First-principles data

When ordered Sn₀.₁Si₀.₉ (I4̄m2) (+1% strain applied along the [001] axis) is calculated with PBE0, the calculated E_g^dir is 1.547 eV.
We ran HSE06+D3(BJ)-ATM on HgZn3S3Te (Cm) and found that its calculated E_g^dir is 0.947 eV.
We ran HSE06@PBE on Mg₂AsCl (P3m1) ((0001) in-plane biaxial strain of -2.4%) and found that its calculated E_g^dir is 1.788 eV.
When ordered NaTa₀.₅Nb₀.₅O₃ (R3) (at 4 GPa) is calculated with HSE06@PBE, the calculated E_g^dir is 4.770 eV.
We ran PBEsol0 on TiSiO₄ (C2) (in the SnSiO₄ lattice) and found that its calculated E_g^dir is 6.426 eV.
When Mg₂ZnO₃ (C2/m) ((010) in-plane biaxial strain of -3%) is calculated with PBE, the calculated E_g^dir is 3.469 eV.
We ran GW (G₀W₀@PBE) on rutile TiO₂ and found that its calculated E_g^dir is 3.205 eV. In experiments on it, the smallest direct gap is 3.2 eV (rutile).
When smithsonite (ZnCO₃) ((101̄0) in-plane biaxial strain of -3%) is calculated with mBJ, the calculated E_g^dir is 6.695 eV.
When SnWO₅ (Cm) is calculated with PBE0@PBE, the calculated E_g^dir is 4.824 eV.
When CaMgB8 (Pmn21) (-1.5% biaxial strain in the (001) plane) is calculated with LDA (remark: doubtful: the gap is so narrow that the bands may be crossed or inverted), the calculated E_g^dir is 1.216 eV.
We ran WC on InAl2N3 (P3m1) (-4.5% biaxial strain in the (0001) plane) and found that its calculated E_g^dir is 0.825 eV.
When Ti2O3 (R-3m) (at 6 GPa) is calculated with PBE+U, the calculated E_g^dir is 1.651 eV.
We ran PBE on SnZn₃O₄ (Cm) and found that its calculated E_g^dir is 1.506 eV.
We ran HSE06 on NaBiZr₂O₆ (P4mm) and found that its calculated E_g^dir is 4.211 eV.
When Li₄PbO₄ (Cmcm) is calculated with PBE0@PBE, the calculated E_g^dir is 3.713 eV.
We ran r2SCAN on α-Mg₃Bi₂ (P3̄m1) and found that its calculated E_g^dir is 0.415 eV.
We ran HSE06@PBE on MgZnSe2 (P3m1) and found that its calculated E_g^dir is 2.774 eV.
We ran GW (G₀W₀@PBE) on ordered Sn₀.₂₅Ge₀.₇₅Se (Pm) ((001) in-plane biaxial strain of +1.5%) and found that its calculated E_g^dir is 1.136 eV.
When tetragonal GeO₂ ((100) in-plane biaxial strain of -1%) is calculated with HSE06@PBE, the calculated E_g^dir is 3.155 eV. When unstrained GeO2 (rutile, P42/mnm) is measured, the band gap is 4.68 eV.
We ran PBE on cubic CsGeI3 (Pm-3m) and found that its calculated E_g^dir is 0.656 eV. As measured, CsGeI3 (R3m) has a band gap of 1.63 eV.
We ran LDA on MgO (P6₃mc) (in the ZnO lattice) and found that its calculated E_g^dir is 3.098 eV. In the lab, unstrained MgO (Fm-3m) shows a band gap of 7.7 eV (approximate).
When alpha-BiB₃O₆ ((100) in-plane biaxial strain of +1.5%) is calculated with mBJ, the calculated E_g^dir is 5.375 eV.
When ScY₂AlO₆ (R3) is calculated with PBEsol, the calculated E_g^dir is 4.652 eV.
We ran PBEsol on TiSi₂O₆ (C222) ((001) in-plane biaxial strain of -1.5%) and found that its calculated E_g^dir is 4.277 eV.
When ordered SrZr₀.₅Ti₀.₅O₃ (P4mm) is calculated with PBEsol, the calculated E_g^dir is 2.301 eV.
We ran r2SCAN on antifluorite K₂SnCl₆ and found that its calculated E_g^dir is 2.970 eV.
When β-Si₃N₄ ((0001) in-plane biaxial strain of -2.4%) is calculated with HSE06@PBE, the calculated E_g^dir is 5.683 eV. In experiments on unstrained Si3N4 (c (cubic), Fd-3m), the band gap is 4.8 eV.
When CsAlSeTe (Fmmm) is calculated with RPBE, the calculated E_g^dir is 2.423 eV.
We ran LDA on GeTiO₃ (R3̄) and found that its calculated E_g^dir is 1.532 eV.
We ran PBE0 on Al₃PAs₂ (P3m1) and found that its calculated E_g^dir is 3.472 eV.
We ran r²SCAN0 on ordered Sc₀.₅In₀.₅N (P4/mmm) (-0.5% strain applied along the [110] axis) and found that its calculated E_g^dir is 3.014 eV.
We ran HSE06 on hexagonal BN (+1% strain applied along the [0001] axis) and found that its calculated E_g^dir is 4.893 eV. Experiment gives BN (hexagonal layered, P63/mmc) a smallest direct gap of 6.36 eV (film, 300 K, photocurrent excitation spectroscopy).